* chalcopyrite zinc silicon phosphide [I-42d]: OFR2 isotropic shear modulus 56.9 GPa, isotropic Young's modulus 142 GPa, isotropic Poisson's ratio 0.245, elastic constant C11 145 GPa, elastic constant C12 63.0 GPa, elastic constant C13 68.1 GPa
* marcasite-type RuP2 [Pnnm]: r²SCAN energy of formation -0.7 eV/atom
* orthorhombic dicalcium cuprate [Immm]: AM05 net moment 0.0 μB/atom
* skutterudite cobalt triphosphide: PBEsol bulk modulus 167 GPa; vs experiment: bulk modulus 152 GPa (skutterudite)
* cubic strontium nitrate [Pa-3]: B3LYP (remark: of the electrons alone, at long wavelengths) refractive index 1.53, birefringence 0.000; vs experiment: refractive index 1.5878 (cubic, at 589 nm)
* orthorhombic cadmium antimonide [Pbca]: r²SCAN bulk modulus 46 GPa
* fluorite-type strontium chloride: HSE06 calculated band gap 6.6 eV; vs experiment: band gap 7.5 eV (Cl K and L2)
* orthorhombic Fe4O5 [Cmcm]: r²SCANh net moment 0.5 μB/atom